DFT results

Crystal; Space group; Case; Theory; Remark; Result; measured
calcite-type ScBO3; -; -; DFT-PBE; -; "modulus of rigidity (Hill average) 78.61 GPa; E_VRH 202.6 GPa; elastic constant C11 320.7 GPa; elastic constant C12 122.7 GPa; elastic constant C13 100.8 GPa"; -
In2SeS; R3m; +0.75% uniaxial strain parallel to [0001]; HSE06@PBE; -; theoretical bandgap 1.17 eV; -
Li2Be2CTe; P4mm; 10 GPa; r²SCAN+D3(BJ); -; D(E) averaged from about 0.2 eV below to about 0.2 eV above E_F 0.147 states/eV per atom; -
CoGeSb; Pbca; -; DFT-PBE; -; largest local spin magnetic moment μ_spin 0.000 Bohr magnetons; -
HgZnTe2; P3m1; -; PET-OMat-S+D3(BJ) (machine-learned potential); without LO-TO splitting; maximum zone-center phonon frequency (no LO-TO splitting) 174 1/cm; -
Hf3Al3C5; P63/mmc; -2% isotropic strain within the (0001) plane; CHGNet 0.3.0 (machine-learned potential); -; volume 11.8 Å3/atom; -
In2TeS; P4/mbm; -; DFT-PBEsol; -; energy per atom referenced to the Fmmm atomic arrangement -20.64 meV/atom; -
InGaO3; P63/mmc; -; vdW-DF2; -; formation energy per atom -1.76 eV per atom; -
Lu2YSc3O9; P3m1; -; MACE-MPA-0 (machine-learned potential); -; formation energy per atom -3.63 eV per atom; -
cubic BaSnO3; Pm-3m; -; DFT-PBE; -; formation energy per atom -2.05 eV per atom; -
Li2ClBr; P3m1; -; DFT-PBEsol; -; lowest optical phonon frequency at Γ (imaginary shown as negative) 56.12 1/cm; -
tetragonal Sr2MgWO6; -; -; PET-OMat-S (machine-learned potential); without LO-TO splitting; maximum zone-center phonon frequency (no LO-TO splitting) 811 1/cm; highest zone-centre phonon 857 cm⁻¹ (powder, Raman)